Calculated properties

TM predicts that Zn₁₂Sb₅As₃O₂₄ (P1, No. 1) has an orientationally averaged effective hole mass (harmonic average) of 2.707 mₑ.

DFT-r2SCAN predicts that Mn3CrFe3Co4Si5 (R3m) (remark: doubtful) has a V/N of 10.9 Å3/atom.

DFT-r2SCAN predicts that a neutral native Ga interstitial (Gaᵢ) in GaAg₃Sr (I4mm, No. 107) (25-atom supercell, elemental reference states) has a formation energy of 0.52 eV.

DFT-r2SCAN predicts that the (101) surface plane of rutile-type tungsten(IV) oxide (9.4 Å thick film) has an average nearest-neighbor distance ⟨d_NN⟩ of 1.951 Å, a z_max − z_min of the slab's atomic positions of 8.361 Å and a shortest interatomic distance of 1.877 Å.

optB88-vdW gives silver tetrachloroaurate (C2/c, No. 15) an orientationally averaged effective hole mass (harmonic average) of 1.521 mₑ.

DFT-PBEsol predicts that the (10-10) surface plane of Rh₂V₃Ta₃ (R32, No. 155) (4.0 Å thick film) has a surface energy γ of 3.01 J/m2.

rMS-RPBEl gives Mn₂NiCo (P4/mmm, No. 123) a DOS near E_F (about ±0.4 eV) of 0.498 states/eV per atom, a spin polarization around the Fermi energy of 64.05 % and a largest single-site spin moment (m_max) of 3.422 μB.

HSE06+D3(BJ) gives a P dopant on an O site (P_O) (site 2 of 3) in sulfur(VI) oxide (P2₁/c, No. 14) (sublattice concentration 1/24) a calculated width of the largest electronic gap close to E_F of 2.494 eV, a calculated energy gap between occupied and unoccupied states of 2.494 eV, a total magnetic moment per cell of 1 μB and a largest single-site spin moment (m_max) of 0.430 μB.

DFT-PBEsol gives IrRhNi2Al4 (R-3m) a V/N of 12.6 Å3/atom.

DFT-PBEsol gives the (110) surface plane of Mn₂NbHf (Fm-3m, No. 225) (8.7 Å thick film) a WF of 4.46 eV.

DD-RSH-CAM gives a Zn dopant on an In site (Zn_In) in monoclinic indium orthotantalate (with 25% zinc) a total magnetic moment per cell of 1 μB and a largest single-site spin moment (m_max) of 0.191 μB.

DFT-r2SCAN gives a Zn dopant on an Al site (Zn_Al) in AlCoFe₂ (Pmmm, No. 47) (sublattice concentration 1/8) a DOS near E_F (about ±0.4 eV) of 0.657 states/eV per atom, a spin polarization around the Fermi energy of -37.32 %, a total magnetic moment per cell of 47.46 μB and a largest single-site spin moment (m_max) of 2.742 μB.

DFT-PBEsol predicts that Bi₂Cs₄O₅ (Cm, No. 8) has a V/N of 27.6 Å3/atom.

PBEsol+DMFT predicts that a Ti dopant on a Cu site (Ti_Cu) in copper zinc tin sulphide (I-42m, No. 121) (sublattice concentration 1/8) has a largest persistent d-electron local moment in the paramagnet of 1.756 μB and a max. instantaneous d moment of 2.073 μB.

PET-OMAD-S (machine-learned potential) predicts that a neutral Sn antisite on the Pd site (Sn_Pd) (site 2 of 3) in Sn₂CuPd₅ (Pbam, No. 55) (32-atom supercell, elemental reference states) has a formation energy of 1.06 eV.

In experiments on NiTiO3 (R-3), the ordered moment is 2.25 μB (powder, for Ni, neutron diffraction). DD-PBE0 gives ilmenite NiTiO3 (R-3) (remark: not the ground state) a calculated width of the largest electronic gap close to E_F of 2.925 eV, a calculated energy gap between occupied and unoccupied states of 2.925 eV and a largest single-site spin moment (m_max) of 1.659 μB.

DFT-r2SCAN gives the (10-10) surface plane of NiAs-type palladium monotelluride (3.6 Å thick film) a WF of 4.84 eV.

r2SCAN+SOC gives the (001) surface plane of Pt₂ZrHfLa₂ (Ibam, No. 72) (4.7 Å thick film) a DOS near E_F (about ±0.2 eV) of 1.164 states/eV per atom.

r2SCAN+SOC predicts that a neutral missing Sn atom (v_Sn) in Sn₂Zn (Fm-3m, No. 225) (tin-rich, 24 atoms/cell) (remark: doubtful) has a formation energy of 0.46 eV.

HSE06+D3(BJ) gives PtSn₂Zr₂S₁₀ (P-3m1, No. 164) a calculated width of the largest electronic gap close to E_F of 1.324 eV and a calculated energy gap between occupied and unoccupied states of 1.324 eV.

BEEF-vdW predicts that Hg substituting for In in chalcopyrite AgInSe2 (I-42d) (1 in 10) has a ΔE_sub of 1.75 eV.

DFT-r2SCAN gives a Ga dopant on a Hg site (Ga_Hg) in HgCdMg₂Se₄ (P1, No. 1) (sublattice concentration 1/4) a lattice parameter along the a axis of 4.324 Å, a b-axis lattice constant of 7.334 Å, a lattice parameter c of 7.401 Å, a ⟨d_NN⟩ (dopant site, 4-fold coordination) of 2.471 Å and an atomic volume change ΔΩ/Ω_0 of -0.339 %.

DFT (LDA) predicts that Ag substituting for Au in CsRb2Au3As2 (R-3m) (1 in 12) (remark: doubtful: it includes the strain energy of another functional's geometry) has a ΔE_sub of 0.26 eV.

DFT-r2SCAN predicts that Ge substituting for V in V (Im-3m) (1 in 32) has a ΔE_sub of -1.26 eV.

DFT-HSE06 predicts that a neutral missing Pd atom (v_Pd) (site 5 of 5) in AuPd₁₄Zr (P4/mmm, No. 123) (simulation box of 32 atoms) has a DOS near E_F (about ±0.4 eV) of 0.765 states/eV per atom.

N12 gives Sn₄Au₃AgLa₂ (P-4m2, No. 115) a DOS near E_F (about ±0.4 eV) of 0.486 states/eV per atom.

Experiment gives Li2KAs (Pmmn) a = 4.458, b = 6.715, c = 6.27 Å (on the paper's own axes). DFT-PBEsol predicts that Li₂KAs (Pmmn, No. 59) has a lattice parameter along the a axis of 4.453 Å, a b-axis lattice constant of 6.572 Å, a lattice parameter c of 6.292 Å, a mass density of 2.307 g/cm^3, an average nearest-neighbor distance ⟨d_NN⟩ of 2.803 Å and a mean nearest-neighbour (NN) distance of arsenic for a coordination number of 6 of 2.615 Å.

DFT-PBEsol gives bcc columbium a DOS near E_F (about ±0.4 eV) of 1.421 states/eV per atom.

DFT-HSE06 gives a neutral Ga-on-Ag antisite (site 2 of 2) in Ag6ZnGa5 (C2/m) (36-atom cell, from the pure elements) (remark: doubtful: it includes the strain energy of another functional's geometry) a formation energy of 0.19 eV.

N12 gives a Ga dopant on a Nb site (Ga_Nb) in scheelite lanthanum orthoniobate (sublattice concentration 1/8) a total magnetic moment per cell of 2.004 μB and a largest single-site spin moment (m_max) of 0.330 μB.

DFT-r2SCAN predicts that a Zn dopant on an Al site (Zn_Al) in AlAg₄Mg₃ (R-3m, No. 166) (sublattice concentration 1/4) has a lattice parameter along the a axis of 4.611 Å, a lattice parameter c of 22.65 Å, a ⟨d_NN⟩ (dopant site, 8-fold coordination) of 2.800 Å and an atomic volume change ΔΩ/Ω_0 of -0.119 %.

DFT-HSE06 predicts that LaY2Ir7Cu2 (C2/m) has a DOS near E_F (about ±0.4 eV) of 0.515 states/eV per atom.